Benchmark for EuCo2P2 (I4/mmm)

Lattice constant c. Calculations give 9.664 Å with PBEsol. In the lab it is 11.337 Å (ThCr2Si2-type tetragonal, 300 K, powder XRD) and 11.348 Å (tetragonal ThCr2Si2-type, 300 K, diffraction).

Lattice constant a. Calculations give 3.805 Å with PBEsol. Measurements give 3.765 Å (tetragonal ThCr2Si2-type, 300 K, diffraction).

Band gap. Calculations give 0.00 eV with optPBE-vdW, 0.00 eV with HSE06, 0.00 eV with HISS, 0.00 eV with r2SCAN, 0.00 eV with PBEsol, 0.00 eV with PBE, 0.00 eV with LDA (VWN) and 0.00 eV with PBEsol+SOC. In the lab it is 0 eV (a metal, no gap).